Calculated properties

According to evGW0@PBEsol, Al4Te4BrClI2 (space group No. 1) has a calculated band gap of 3.32 eV.
At the HSE06 level, K2InCl5 (space group No. 5) shows a calculated band gap of 5.01 eV.
At the r2SCAN level, ScZn3GaS6 (space group No. 160) (remark: doubtful: the gap is so narrow that the bands may be crossed or inverted) shows a calculated band gap of 0.05 eV.
At the WC level, LaPbO2Br (space group I4mm) shows a calculated band gap of 2.83 eV.
According to r2SCAN, TaNi (space group No. 123) has a calculated band gap of 0.00 eV.
At the HSE06 level, V6GeSi (space group No. 200) shows a calculated band gap of 0.00 eV.
At the mBEEF level, cinnabar-type HgSe (+3% biaxial strain in the (11-20) plane, other dimensions held) shows a calculated band gap of 1.39 eV. Measurements on unstrained HgSe (F-43m) find a band gap of 0.0 eV (zero-gap material).
According to r²SCANh, MgGeN2 (space group No. 166) (-1% biaxial strain in the (10-10) plane) has a calculated band gap of 3.81 eV. Measurements on MgGeN2 (Pna21) find a band gap of 4.28 eV (film, optical transmittance).
According to TASK, MnPd2PtO6 (space group No. 65) (-0.75% biaxial strain in the (001) plane) has a calculated band gap of 0.00 eV.
At the LDA level, half-Heusler CoNbSb shows a calculated band gap of 0.00 eV.
At the r2SCAN level, anhydrite (CaSO4) (-1.6% uniaxial strain along [100]) shows a calculated band gap of 6.96 eV.
At the PBE0 level, CuAu-ordered GaAlN2 (at 10 GPa) shows a calculated band gap of 5.28 eV.
At the DD-r²SCANH level, MgCdPb4S2Se4 (space group Cm) shows a calculated band gap of 1.92 eV.
At the r2SCAN level, Mg2Zn2HfSnO8 (space group No. 12) shows a calculated band gap of 3.23 eV.
At the HSE06 level, AlB4N4P (space group No. 160) shows a calculated band gap of 0.44 eV.
At the HSE06 level, MgZn4S4Se (space group R3m) shows a calculated band gap of 2.93 eV.
At the HSE06 level, double perovskite Sr2AlTaO6 (space group No. 225) shows a calculated band gap of 5.21 eV.
According to HSE06, wurtzite BeO (space group P63mc) (-1.5% uniaxial strain along [0001]) has a calculated band gap of 9.58 eV. Experiment gives unstrained BeO (P63mc) a band gap of 10.6 eV.
At the BLYP level, MgIn5O8 (space group No. 216) shows a calculated band gap of 0.00 eV.
At the HSE06 level, Li3PS3 (space group No. 160) shows a calculated band gap of 3.34 eV.
At the PBE0 level, InAl2P3 (space group No. 44) (on the lattice of InAl2As3) shows a calculated band gap of 2.88 eV.
At the HSE06 level, Ca2MgTeO6 (space group No. 12) shows a calculated band gap of 5.09 eV.
At the HISS level, ZnO (-1% uniaxial strain along [11-20]) shows a calculated band gap of 3.46 eV. In the lab, unstrained ZnO (wurtzite, P63mc) shows a band gap of 3.35 eV (300 K, direct).
According to MS2, Ga5NP3As (space group Imm2) has a calculated band gap of 0.74 eV.
At the vdW-DF2 level, Hf2PtPd (space group No. 38) shows a calculated band gap of 0.00 eV.
At the r²SCAN-L level, MgScZr (space group No. 129) shows a calculated band gap of 0.00 eV.
According to HSE06, MgB2S4 (space group No. 87) has a calculated band gap of 3.17 eV.
At the HSE06+D3(BJ) level, 4H-SnS2 shows a calculated band gap of 2.17 eV. Measurements on it find a band gap of 2.22 eV (4-layer polytype, optical absorption).
According to r²SCAN+SOC, Sr3Au2Mg2P4 (space group P-3m1) has a calculated band gap of 0.00 eV.
According to HSE06, Pd3CuAg2O6 (space group No. 10) has a calculated band gap of 0.00 eV.
According to r2SCAN, TaAg2Cu3 (space group No. 99) (at 16 GPa) has a calculated band gap of 0.00 eV.
According to HSE06, SrHOI (space group No. 186) (at 3 GPa) has a calculated band gap of 4.91 eV.